First-principles data

When cubic indium(III) nitride is calculated with PET-OMAD-S+D3(BJ) (machine-learned potential), the volume per atom is 15.2 Å^3/atom. In the lab, InN (P63mc) shows a volume of 15.39 Å³/atom (diffraction).